Computed values

With SevenNet-0 (machine-learned potential), we obtain for scheelite-type NaO4I [I4_1/a] a ΔH_f of -0.71 eV per atom. As measured, NaO4I (I41/a) has a formation enthalpy of -429.28 kJ/mol (298 K).
Calculations on orthorhombic In2Ag2Au [Aea2] with DFT-r2SCAN yield a length of lattice vector a of 7.485 Å, a b of 5.825 Å, a c of 9.797 Å, a theoretical density of 9.988 g/cm^3, an average nearest-neighbor distance of 2.786 Å and a minimum first-shell coordination distance d_min of Ag of 2.781 Å.
Calculations on tetragonal ordered Zr0.75Hf0.25O2 [P-4m2] ((001) in-plane biaxial strain of +1.5%) with DFT-PBE yield an elastic strain energy of 8.529 meV per atom and a mean in-plane stress (negative in compression) of 7.820 GPa.
With DFT (LDA), we obtain for TaNi6Ge3Si3 [P-6m2] (remark: doubtful: the average over energy may be far from the value at the Fermi level itself, and can even change the other way) a DOS within ~0.4 eV of E_F of 0.531 states/eV per atom.
With DFT-PBE, we obtain for rhombohedral HfScH4 [R-3m] a ΔH_f of -0.62 eV per atom.
With DFT-r2SCAN, we obtain for AgBaLaTeO6 [F-43m] an atomic volume of 14.6 Å³ per atom.
Calculations on monoclinic YIn2ScN4 [C2/m] with DFT-r2SCAN yield an atomic volume of 12.9 Å³ per atom.
Calculations on tetragonal TiSiO4 [I4_1md] with PBEsol+U yield a m_e* of 2.38 m_e.
With PET-MAD-S 1.6 (machine-learned potential), we obtain for TiNbAl6 [P4/mmm] a ΔH_f of -0.45 eV per atom.
With PET-OMat-S (machine-learned potential), we obtain for orthorhombic AuIrLi [Imma] (uniaxial strain ε = -3.6% along [100]) an elastic strain energy of 23.51 meV per atom and a uniaxial stress (tension positive) of -12.45 GPa.
Calculations on monoclinic Ga6SbBi5 [Cm] (under uniaxial strain of -4.5% in the [010] direction, other dimensions fixed) with DFT-PBEsol yield a DOS within ~0.4 eV of E_F of 0.089 states/eV per atom and a uniaxial stress (tension positive) of -3.899 GPa.
Calculations on monoclinic Ga6PAs2Sb3 [Pm] (uniaxial strain ε = -1.5% along [001]) with PET-MAD-S 1.6 (machine-learned potential) yield an elastic strain energy of 1.767 meV per atom and a uniaxial stress (tension positive) of -1.509 GPa.
Calculations on orthorhombic Hf2CaO5 [Cmcm] ((001) in-plane biaxial strain of -0.75%) with DFT-r2SCAN (remark: doubtful) yield a hole effective mass m_h* harmonically averaged over directions of 1.732 m_e.
With rVV10, we obtain for NiGe2 [Cmce] (+1% biaxial strain in the (001) plane) a DOS within ~0.4 eV of E_F of 0.380 states/eV per atom.
With PET-OMat-S (machine-learned potential), we obtain for rock-salt MnTe [Fm-3m] (remark: not the ground state) a modulus of rigidity (Hill average) of 22.75 GPa, a Hill-averaged Young's modulus of 58.94 GPa, an elastic constant C11 of 99.18 GPa, an elastic constant C12 of 22.33 GPa, an elastic constant C44 of 15.79 GPa and a Poisson's ratio (Voigt–Reuss–Hill average) of 0.295. Experimentally, MnTe (F-43m) has a Young's modulus of 34 GPa (film, nanoindentation on the).
With PET-OMat-S (machine-learned potential), we obtain for rhombohedral SnAlAu5Ag [R3m] an atomic volume of 18.6 Å³ per atom.